{"compound": "scandium orthoaluminate", "space_group": "P2_1/m", "method": "r2SCAN meta-GGA", "mean atomic volume [A^3/atom]": 12, "measured": "ScAlO3 (Pnma): volume = 9.30 Å³/atom (283 K, diffraction)"}
{"compound": "Ga2InB3AsSb5", "space_group": "Pmm2", "method": "GGA-PBEsol", "mean atomic volume [A^3/atom]": 23}
{"compound": "MgCa2PAs", "space_group": "Cmc2_1", "method": "PET-MAD-S 1.6 (machine-learned potential)", "mean atomic volume [A^3/atom]": 24}
{"compound": "PtIn4", "space_group": "P4/nbm", "method": "PET-OMat-S (machine-learned potential)", "mean atomic volume [A^3/atom]": 25}